First-principles data

LiNiO2 in Fd-3m by GGA-PBE -> formation energy -1.29 eV atom⁻¹ [observed: LiNiO2 (R-3m): formation enthalpy = -593.2 kJ/mol (powder, 298 K, high-temperature oxide melt drop solution calorimetry)]
rhombohedral ScB₂N₃ in R-3c, No. 167 by rev-vdW-DF2 -> formation energy -1.15 eV atom⁻¹
cubic ordered Mg₀.₅Zn₀.₅Al₂O₄ in F-43m, No. 216 by GGA-PBEsol -> formation energy -2.92 eV atom⁻¹
tetragonal ordered Sn₀.₅Ge₀.₅Se₀.₅Te₀.₅ in P4mm, No. 99 by GGA-PBEsol -> formation energy -0.25 eV atom⁻¹
trigonal NbTi₂N₃ in P-3m1, No. 164 by LAK (remark: doubtful: it includes the strain energy of another functional's geometry) -> formation energy -1.50 eV atom⁻¹
wurtzite GaN in P6₃mc, No. 186 by GGA-PBEsol -> formation energy -0.61 eV atom⁻¹ [observed: formation enthalpy = -37.7 kcal/mol (N2 equilibrium pressure)]
tetragonal Cr₂VO₆ in P4₂/mnm, No. 136 by PBE+U -> formation energy -2.21 eV atom⁻¹
MgSiSb2 in R-3m by revPBE (remark: doubtful: it includes the strain energy of another functional's geometry) -> formation energy 0.08 eV atom⁻¹
monoclinic ZrSiO₄ in P2/c, No. 13 by MACE-MPA-0 (machine-learned potential) -> formation energy -3.00 eV atom⁻¹ [observed: ZrSiO4 (zircon, I41/amd): formation enthalpy = -2031.5 kJ/mol (298 K)]
Zn2InAl3O8 in R-3m by GGA-PBEsol -> formation energy -2.38 eV atom⁻¹
monoclinic Al₉Ru₂ in P2₁/c, No. 14 by PW91 (remark: doubtful: it includes the strain energy of another functional's geometry) -> formation energy -0.37 eV atom⁻¹
tetragonal Sc₂CuAgS₄ in I-4, No. 82 by MACE-MPA-0 (machine-learned potential) -> formation energy -1.12 eV atom⁻¹
rhombohedral ordered ZnSn₀.₅Ge₀.₅O₃ in R3, No. 146 by PBEsol+D3(BJ) (remark: doubtful: it includes the strain energy of another functional's geometry) -> formation energy -1.77 eV atom⁻¹
trigonal Hf₃La₂SrO₉ in P-3m1, No. 164 by GGA-PBE (remark: doubtful: it includes the strain energy of another functional's geometry) -> formation energy -3.23 eV atom⁻¹
rhombohedral BiLiO₃ in R3c, No. 161 by LDA -> formation energy -1.54 eV atom⁻¹
trigonal VSi₄C₅ in P3m1, No. 156 by PET-OMat-S (machine-learned potential) -> formation energy -0.12 eV atom⁻¹
1T-VSe2 in P-3m1 by r²SCAN (remark: doubtful: it includes the strain energy of another functional's geometry) -> formation energy -0.83 eV atom⁻¹
monoclinic CdSnGe₂As₄ in Cm, No. 8 by GGA-PBEsol -> formation energy 0.18 eV atom⁻¹
monoclinic ordered Hf₀.₅Zr₀.₅GeO₄ in Cm, No. 8 by MACE-MPA-0 (machine-learned potential) -> formation energy -2.64 eV atom⁻¹
orthorhombic Cu₂EuP₄ in Fddd, No. 70 by PBE+U -> formation energy -0.47 eV atom⁻¹
cubic Bi₃Ba in Pm-3m, No. 221 by GGA-PBEsol -> formation energy -0.54 eV atom⁻¹
trigonal PbNbCSn in P3m1, No. 156 by PET-MAD-S 1.6 (machine-learned potential) (remark: doubtful: it includes the strain energy of another functional's geometry) -> formation energy 0.28 eV atom⁻¹
Ga2AlInSe6 in Cm by SevenNet-l3i5 (machine-learned potential) -> formation energy -0.56 eV atom⁻¹
trigonal Co₂PdSi₆ in P-3m1, No. 164 by MACE-MPA-0 (machine-learned potential) -> formation energy -0.39 eV atom⁻¹
orthorhombic ordered Sn₀.₂₅Ge₀.₁₂₅Si₀.₆₂₅ in Cmm2, No. 35 by r²SCAN -> formation energy 0.11 eV atom⁻¹
rhombohedral V₂Sr₃O₈ in R-3m, No. 166 by WC -> formation energy -3.04 eV atom⁻¹
FePb2 in P42/mnm by GGA-PBEsol -> formation energy 0.38 eV atom⁻¹
rhombohedral Al₂Pt₄IrMn in R-3m, No. 166 by GGA-PBE (remark: doubtful: it includes the strain energy of another functional's geometry) -> formation energy -0.53 eV atom⁻¹
tetragonal Nb₂ScKO₆ in P4/mmm, No. 123 by SCAN (remark: doubtful: it includes the strain energy of another functional's geometry) -> formation energy -2.64 eV atom⁻¹
hexagonal WSTe in P-6m2, No. 187 by LDA (remark: doubtful: it includes the strain energy of another functional's geometry) -> formation energy -0.50 eV atom⁻¹
TiHf2NbO8 in Pmmm by LDA -> formation energy -3.52 eV atom⁻¹
orthorhombic ordered Mg₀.₇₅Zn₀.₂₅O in Cmmm, No. 65 by GGA-PBE -> formation energy -2.41 eV atom⁻¹